First-principles data

## C8H24O12Si8 [R-3]
DFT-HSE06 results
theoretical band gap: 7.44 eV

## orthorhombic As3 K1 Na1 [No. 69]
DFT-HSE06 results
theoretical band gap: 0.32 eV

## Nb6WRh [Pm-3]
DFT-r2SCAN results
theoretical band gap: 0.00 eV

## monoclinic O6 Rb3 Sb1 Sr2 [No. 12]
DFT-HSE06 results
theoretical band gap: 3.86 eV

## tetragonal Al1 O6 Sr2 Ta1 [No. 123]
DFT-HSE06 results
theoretical band gap: 2.45 eV

## orthorhombic Au1 Cs1 Mg1 S2 [No. 67]
DFT-HSE06 results
theoretical band gap: 2.90 eV

## tetragonal Ra2 Se2 Te1 [No. 139]
DFT-HSE06 results
theoretical band gap: 2.05 eV

## C2H12F6N2O6P2U2 [P-1]
r²SCAN+rVV10 results
theoretical band gap: 0.98 eV

## BiPaS4 [P2/m]
DFT-HSE06 results
theoretical band gap: 2.42 eV

## cubic Ga4 W1 [No. 229]
DFT-HSE06 results
theoretical band gap: 0.00 eV

## monoclinic Cs2 Mn1 Rh1 S4 [No. 15]
DFT-HSE06 results
theoretical band gap: 0.84 eV

## Ni4Pt3 [I4/mmm]
DFT-HSE06 results
theoretical band gap: 0.00 eV

## orthorhombic Se6 Sr1 Y4 [No. 63]
DFT-HSE06 results
theoretical band gap: 0.00 eV

## AcFeTcO6 [P312]
r²SCAN+U results
theoretical band gap: 0.18 eV

## orthorhombic Ba1 Co1 O1 S1 [No. 63]
DFT-HSE06 results
theoretical band gap: 3.12 eV
lab value: band gap = 1.3 eV (single crystal, 295 K, optical conductivity from reflectance)

## rhombohedral Cr1 In2 S6 Sc1 [No. 146]
DFT-r2SCAN results
theoretical band gap: 1.76 eV

## orthorhombic Al3 Co1 [No. 62]
DFT-r2SCAN results
theoretical band gap: 0.00 eV

## rhombohedral Cl3 Cs1 [No. 166]
DFT-HSE06 results
theoretical band gap: 3.81 eV

## Pu2NBr3 [C2/m]
DFT-HSE06 results
theoretical band gap: 1.54 eV

## PbTiWO6 [P-31c]
DFT-HSE06 results
theoretical band gap: 2.84 eV

## trigonal O14 Pb3 Po1 V2 Zn3 [No. 150]
DFT-r2SCAN results
theoretical band gap: 2.41 eV

## Cs2TlI3 [Immm]
DFT-HSE06 results
theoretical band gap: 4.13 eV

## tetragonal Er1 S2 [No. 129]
DFT-HSE06 results
remark: 4f levels left out
theoretical band gap: 0.00 eV

## orthorhombic YbCmS₃ [No. 63]
DFT-HSE06 results
theoretical band gap: 1.54 eV